Within r²SCAN, NaLaNiCuAs2 (No. 187) (under biaxial strain of +1.6% in the (0001) plane) is found to have a lattice strain perpendicular to the (0001) planes of -1.366 %.
Sc4LiCu2Zn (No. 166) was studied in PET-MAD-S 1.6 (machine-learned potential), where its K0 equals 79 GPa.
Sc8Te3Se (Amm2) was studied in GGA-PBEsol, where its a-axis lattice constant equals 5.673 Å, its unit-cell parameter b equals 5.673 Å, its lattice parameter c equals 15.77 Å, its crystal density equals 5.376 g/cm3 and its average distance from each atom to its closest neighbor equals 2.850 Å.
In experiments on TaS2 (P63/mmc), the volume is 19.18 Å³/atom (diffraction). tantalum(IV) sulfide (No. 42) (Fmm2 symmetry before geometry optimization) was studied in r2SCAN+D3(BJ), where its V/N equals 19.7 Å³/atom.
Within r2SCAN+rVV10, Ni2Cu3Ag3Al2 (No. 6) is found to have a density of electronic states g(E) within roughly 0.2 eV on either side of the Fermi level of 0.485 states/eV per atom, a spin polarization near the Fermi level of -28.65 % and a maximum spin magnetic moment on a single atom of 0.537 μ_B.
Within GGA-PBEsol, CaLi4P2 (No. 65) is found to have an E_form of -0.62 eV/atom.
Within BEEF-vdW, Co5Al (No. 123) (in the Pt5Al lattice) is found to have a density of electronic states g(E) within roughly 0.2 eV on either side of the Fermi level of 1.366 states/eV per atom, a spin polarization near the Fermi level of -74.97 % and a maximum spin magnetic moment on a single atom of 1.903 μ_B.
tetrafluorosilane (No. 217) was studied in HSE06+D3, where its calculated minimum direct band gap equals 10.86 eV, its VRH shear modulus G equals 3.75 GPa, its VRH Young's modulus equals 9.79 GPa, its second-order elastic constant C11 equals 9.99 GPa, its second-order elastic constant C12 equals 7.57 GPa and its second-order elastic constant C44 equals 7.62 GPa.
Within GGA-PBEsol, molybdenum disilicide (No. 123) (in the FeSi2 lattice) is found to have an average distance from each atom to its closest neighbor of 2.217 Å and an average distance from the Mo site to its 8 nearest neighbors of 2.410 Å.
LiGaCl3Br (No. 1) was studied in GGA-PBEsol (remark: doubtful), where its hole effective mass (harmonic mean over directions) equals 3.331 m_0.
MgTlAlTe4 (No. 82) was studied in GGA-PBEsol (remark: without LO-TO splitting), where its maximum zone-center phonon frequency (no LO-TO splitting) equals 320 cm^-1.
Within HSE, AuCuSnTe3 (No. 11) (in the AgCuSnTe3 lattice) is found to have a density of electronic states g(E) within roughly 0.4 eV on either side of the Fermi level of 0.363 states/eV per atom.
CoNi (No. 51) was studied in GGA-PBEsol, where its a-axis lattice constant equals 3.975 Å, its unit-cell parameter b equals 2.435 Å, its lattice parameter c equals 4.289 Å, its crystal density equals 9.409 g/cm3, its average distance from each atom to its closest neighbor equals 2.422 Å and its shortest Co nearest-neighbour distance equals 2.419 Å.
In2Al6As7P (No. 156) was studied in SCAN+rVV10, where its hole effective mass (harmonic mean over directions) equals 0.275 m_0.
Ga5Al2As5Sb2 (No. 160) ([0001] axis strained uniaxially by +1.5%) was studied in SG4, where its strain energy per atom equals 1.845 meV/atom and its uniaxial stress (tension positive) equals 1.701 GPa.
Within MS-B86bl, TiPdGe (No. 189) is found to have a calculated bandgap energy of 0.00 eV.
In experiments on unstrained Ti6O (P-31m), the volume is 15.43 Å³/atom (diffraction). Ti6O (No. 162) (under biaxial strain of -2.4% in the (11-20) plane) was studied in GGA-PBEsol, where its V/N equals 14.4 Å³/atom.
Sr4Hf3TiO11 (Pm) was studied in r²SCAN, where its V/N equals 14.1 Å³/atom.
Within rev-vdW-DF2, W2CrMn (No. 225) is found to have a minimum optical phonon frequency ω_min at the Γ point (imaginary modes negative) of 154.8 cm^-1.
TiFeAs (P-62m) was studied in GGA-PBEsol, where its E_form equals -0.77 eV/atom.
C10H4As2S2 (No. 14) was studied in rVV10, where its density of electronic states g(E) within roughly 0.4 eV on either side of the Fermi level equals 0.106 states/eV per atom.
Mg6SnAl (No. 123) (under biaxial strain of +0.5% in the (100) plane) was studied in SevenNet-0 (machine-learned potential), where its strain energy per atom equals 0.177 meV/atom and its mean in-plane stress σ∥ (positive = tensile) equals 0.257 GPa.
Within DFT-LDA, MnWC2 (P63/mmc) (on the lattice of MnWN2) is found to have a density of electronic states g(E) within roughly 0.2 eV on either side of the Fermi level of 0.506 states/eV per atom and a maximum spin magnetic moment on a single atom of 0.000 μ_B.
Within vdW-DF2, MnPSiO (No. 26) is found to have a calculated bandgap energy of 0.00 eV.